{"formula": "hexagonal Cr3GaC2", "sg": "P6_3/mmc, #194", "xc": "DFT (PBEsol)", "bulk modulus [GPa]": 208}
{"formula": "hexagonal Ta5Si3N", "sg": "P6_3/mcm, #193", "case": "(10-10) slab", "xc": "DFT (r2SCAN)", "work function [eV]": 4.8}
{"formula": "Ga3AlN4", "sg": "Pmn21", "case": "(210) surface", "xc": "DFT (r2SCAN)", "surface energy [J/m2]": 2.0}
{"formula": "Mg4ZnSe5", "sg": "Cmc21", "xc": "Meep, on r2SCAN with the gap of HSE06", "efficiency of a flat lens's zone at 633 nm [%]": 39.7}
{"formula": "Cu2CdSnTeS3", "sg": "Cm", "xc": "hybrid DFT (HSE06)", "magnetic moment [μB/atom]": 0.0}
{"formula": "Ra3OsO7", "sg": "P4/mbm", "xc": "DFT (r2SCAN)", "theoretical band gap [eV]": 0.3}
{"formula": "Ba(IO3)2", "sg": "C2/c", "xc": "hybrid DFT (HSE06)", "theoretical band gap [eV]": 5.0}
{"formula": "YMgCd", "sg": "P-62m", "xc": "DFT (r2SCAN)", "shear modulus [GPa]": 23, "Young's modulus [GPa]": 62}
{"formula": "hexagonal InGa3Te4", "sg": "P6_3mc, #186", "xc": "strained cells' levels (r2SCAN, without spin-orbit coupling)", "electrons' deformation potential [eV]": 2.3}
{"formula": "MnFe2Co3", "sg": "P4/mmm", "xc": "r2SCAN, for the best-conducting or the mean polarisation", "remark": "above a zero of ε1 at 0.99 eV that is too damped to count", "energy of the lowest plasmon for the best-conducting or the mean polarisation [eV]": 8.99}
{"formula": "Mn3FeGe2", "sg": "Amm2", "xc": "r2SCAN+rVV10", "formation energy [eV/atom]": -0.1}
{"formula": "tetragonal Rh2UO6", "sg": "P4_2/mnm, #136", "xc": "DFT (r2SCAN)", "magnetic moment [μB/atom]": 0.0}
{"formula": "tetragonal Zn4TeSe3", "sg": "I-42m, #121", "case": "(102) slab", "xc": "r2SCAN+rVV10", "ionization potential [eV]": 5.8}
{"formula": "Na5Ag2Tl5", "sg": "R-3m", "xc": "DFT (r2SCAN)", "remark": "with spin-orbit coupling", "energy above competing phases [meV/atom]": 55}
{"formula": "cubic Cu7Ag", "sg": "Fm-3m, #225", "xc": "DFT (r2SCAN)", "density [g/cm³]": 9.38, "energy above competing phases [meV/atom]": 71, "cohesive energy [eV/atom]": 3.70, "states at Fermi level [per eV per atom]": 0.28}
{"formula": "rhombohedral K4ZnAs2", "sg": "R-3m, #166", "xc": "HSE06+D3", "theoretical least direct gap [eV]": 1.60, "density [g/cm³]": 2.58, "energy above competing phases [meV/atom]": 10}
{"formula": "zinc-blende mercury(II) selenide", "xc": "r2SCAN+rVV10", "volume [Å³/atom]": 29, "experiment": "volume 28.15 Å³/atom (diffraction)"}
{"formula": "Ba(BF4)2", "sg": "C2/m", "xc": "DFT (r2SCAN)", "formation energy [eV/atom]": -3.5}
{"formula": "orthorhombic SrGa2Te4", "sg": "Cccm, #66", "xc": "hybrid DFT (HSE06)", "theoretical least direct gap [eV]": 1.24, "experiment": "SrGa2Te4 (I4/mcm): band gap 0.93 eV (powder, 295 K, diffuse reflectance)"}
{"formula": "monoclinic Ba2Ir3O8", "sg": "C2/m, #12", "case": "gap: own, wavelength: 365, period: 100, width: 30, height: 150", "xc": "Meep, on r2SCAN", "wire-grid extinction ratio at 365 nm [dB]": 7.2, "wire-grid transmittance at 365 nm [%]": 81}
{"formula": "Sc2ZrC2", "sg": "P-3m1", "xc": "DFT (r2SCAN)", "remark": "the magnetic order is undecided", "magnetic moment [μB/atom]": 0.1}
{"formula": "monoclinic KNd2NbO6", "sg": "C2/m, #12", "xc": "hybrid DFT (HSE06)", "remark": "4f levels left out", "theoretical band gap [eV]": 5.1}
{"formula": "double perovskite Ca2ScSbO6", "case": "(10-1) slab", "xc": "DFT (r2SCAN)", "surface energy [J/m2]": 1.5}
{"formula": "monoclinic La2MgNiO6", "sg": "C2/m, #12", "xc": "r2SCAN+U, harmonic", "lowest optical phonon at Γ (negative if imaginary) by r2SCAN+U [cm⁻¹]": 54, "highest phonon at Γ without the LO shift by r2SCAN+U [cm⁻¹]": 703, "lowest phonon among the waves that double the cell (negative if imaginary) by r2SCAN+U [cm⁻¹]": 23, "most imaginary phonon (negative, or 0 if there is none) by r2SCAN+U [cm⁻¹]": 0, "top of the phonon spectrum by r2SCAN+U [cm⁻¹]": 712, "mean phonon frequency by r2SCAN+U [cm⁻¹]": 346}